Simulation summary

At the HSE06@PBE level, Y2AsPS8 in I-4m2, #119 shows a calculated minimum direct energy gap of 1.498 eV.

At the GGA-PBE level, a freestanding sheet of molybdenum dibromide dioxide (MoO2Br2) shows an electron affinity χ of 5.53 eV.

According to SevenNet-l3i5 (machine-learned potential), SnGe4Si in C2 has an average volume per atom of 22.8 Å3/atom.

At the GGA-PBE level, GeSiO4 in C2, #5 (at the lattice parameters of SnSiO4) shows a calculated minimum direct energy gap of 3.694 eV.

At the PET-OMAD-S+D3(BJ) (machine-learned potential) level, PbHfBa2O6 in P4/mmm, #123 (-2.4% [001] uniaxial strain) shows an average volume per atom of 14.5 Å3/atom.

At the rev-vdW-DF2 level, AlBN2 in Pmm2, #25 (at a pressure of 2 GPa) shows a conduction-band effective mass of 0.46 m₀.

Experimentally, unstrained GeO2 (P3221) has a volume of 13.53 Å³/atom (diffraction). At the GGA-PBEsol level, alpha-quartz GeO2 in P3221 (+1.5% uniaxial strain along [1-100]) shows an average volume per atom of 13.7 Å3/atom.

At the GGA-PBEsol level, a freestanding sheet of Sb4Se3Te3 shows an ionization potential of 5.23 eV.